First-principles data

Ga5Al3P4As4 (space group R3m), +1% biaxial strain in the (10-10) plane by PBEsol => volume 21.8 Å³/atom
Ta3CN2 (space group Cm, #8) by PET-OMat-S (machine-learned potential) => volume 11.7 Å³/atom
InBaPI2 (space group P-6m2), at 6 GPa by rVV10 => volume 34.8 Å³/atom
ordered Ge0.1Si0.9 (space group I-4m2, #119) by GFN1-xTB (tight binding) => volume 22.2 Å³/atom
AlAgSTe (space group Pmm2, #25) by AM05 => volume 26.1 Å³/atom
W3MoS2Se6 (space group P3m1, #156), uniaxially strained by -2% along [1-100] by rev-vdW-DF2 => volume 20.0 Å³/atom
ordered AuGa0.5Al1.5 (space group Pmmm, #47), pressurized to 6 GPa by PBE => volume 18.1 Å³/atom
ordered Ti0.5Hf0.5O2 (space group F-43m, #216), +0.5% (001) biaxial strain by PET-MAD-S 1.6 (machine-learned potential) => volume 26.9 Å³/atom
CeLaSb2Te2 (space group P4mm), -1.5% uniaxial strain along [100] by PET-OMat-S (machine-learned potential) => volume 30.4 Å³/atom
Rb2EuTa2O7 (space group Cmcm, #63) by PBE+U => volume 15.6 Å³/atom
ordered Ta0.5Nb0.5C (space group R-3m, #166) by PET-MAD-S 1.6 (machine-learned potential) => volume 11.2 Å³/atom
Ga5AlP3As3 (space group Pm, #6), +1.2% (010) biaxial strain by PBE => volume 22.6 Å³/atom
ordered NbAs0.5P0.5 (space group Pc, #7), uniaxially strained by -0.75% along [001] by MACE-MPA-0 (machine-learned potential) => volume 16.4 Å³/atom
1T-SnSe2 by PBE+D3(BJ) => volume 25.5 Å³/atom [measured: volume = 25.73 Å³/atom (diffraction)]
MgSc2S4 (space group Fd-3m), -1.5% biaxial strain in the (001) plane by PBEsol => volume 20.9 Å³/atom [measured: unstrained MgSc2S4 (Fd-3m): volume = 21.43 Å³/atom (diffraction)]
SnSi5C2Ge4 (space group Cm) by GFN1-xTB (tight binding) => volume 19.0 Å³/atom
Pt3Al (space group Pm-3m, #221), +0.8% (001) biaxial strain by r2SCAN => volume 14.8 Å³/atom
B-V2O5 by BLYP => volume 10.9 Å³/atom [measured: V2O5 (Pmmn): volume = 12.91 Å³/atom (diffraction)]
ordered InP0.25Sb0.75 (space group Pmm2, #25) by PET-MAD-S 1.6 (machine-learned potential) => volume 32.4 Å³/atom
BaSrTi2O6 (space group Pmm2, #25) by LDA => volume 11.9 Å³/atom
zinc-blende ScN (space group F-43m) by PET-OMAD-S (machine-learned potential) => volume 14.2 Å³/atom [measured: ScN (Fm-3m): volume = 11.46 Å³/atom (diffraction)]
TiSi2O6 (space group C222, #21) by r2SCAN => volume 15.6 Å³/atom
tetragonal LaOCl (space group P4/nmm, #129) by PBE => volume 19.8 Å³/atom [measured: volume = 19.47 Å³/atom (293 K, diffraction)]
Sc2AlN3 (space group C2/c), +1% biaxial strain in the (100) plane by PET-MAD-S 1.6 (machine-learned potential) => volume 10.5 Å³/atom